Computed values

compound; symmetry; case; method; remark; result; experimental value
beta-GaSe; #194; at 0.5 GPa; PET-OMAD-S+D3(BJ) (machine-learned potential); -; lowest ω_opt(Γ) (< 0 if imaginary) 24.94 cm⁻¹; -
half-Heusler CoTiAs; -; at 10 GPa; PBEsol; -; theoretical band gap 1.40 eV; -
AlIn2P2As; #156; -; PBE; -; "hole conductivity effective mass (directional harmonic mean) 0.149 mₑ; Voigt–Reuss–Hill shear modulus 33.72 GPa; E_Hill 85.62 GPa; C11 113.5 GPa; C12 39.68 GPa"; -
ScAlN2; P3m1; -; PBEsol; without LO-TO splitting; highest optical phonon frequency at Γ 659 cm⁻¹; -
ZrO2; #137; biaxial ε∥ = -1.5%, (001) plane; rev-vdW-DF2; -; volume 11.2 A^3/atom; unstrained ZrO2 (P42/nmc): volume = 11.16 Å³/atom (diffraction)
LuYO3; #164; (0001) biaxial strain, ε∥ = +1%, ε⊥ = 0; PET-MAD-S 1.6 (machine-learned potential); -; "strain energy 3.255 meV per atom; average in-plane stress (σxx + σyy)/2 (tensile > 0) 3.883 GPa"; -
WCaBa2S6; #87; biaxial ε∥ = +1%, (100) plane; PBEsol; doubtful: the gap is so narrow that the bands may be inverted; hole conductivity effective mass (directional harmonic mean) 0.336 mₑ; -
SnTiHf2S8; #8; biaxial ε∥ = -3%, (100) plane; PBE+D3(BJ); -; volume 20.2 A^3/atom; -
GeSi5; #156; biaxial ε∥ = -1%, (0001) plane; PBE; -; "hole conductivity effective mass (directional harmonic mean) 0.225 mₑ; strain energy 2.840 meV per atom; average in-plane stress (σxx + σyy)/2 (tensile > 0) -2.186 GPa"; -
Ta3Mn3Sb2; Pmm2; +1.2% biaxial strain in the (010) plane; PBE; -; total magnetic moment per atom 0.71 μB per atom; -
LaSi2TaO8; #119; -; PBEsol; -; heat of formation -2.91 eV per atom; -
MoHfCN; #174; at 4 GPa; PW91; -; volume 11.9 A^3/atom; -